Computed values

crystal	space group	system	theory	ionisation energy [eV]	experiment
LuF3(10-10)	P-3m1	16.5 Å thick	r²SCAN	9.55	-
beta-GaSe	P63/mmc	sheet, 3 layers	HSE06@PBE	5.71	GaSe (P-6m2): ionisation energy = 5.4 eV (ultraviolet photoemission in ultrahigh vacuum)
HfO2	-	slab cut parallel to the (010) plane, roughly 8 Å in thickness, outermost Hf sites occupied by Zr	GGA-PBEsol	3.57	-
CdCl2-type MgCl2	-	2D sheet, 3 layers thick	HSE06@PBE	9.09	-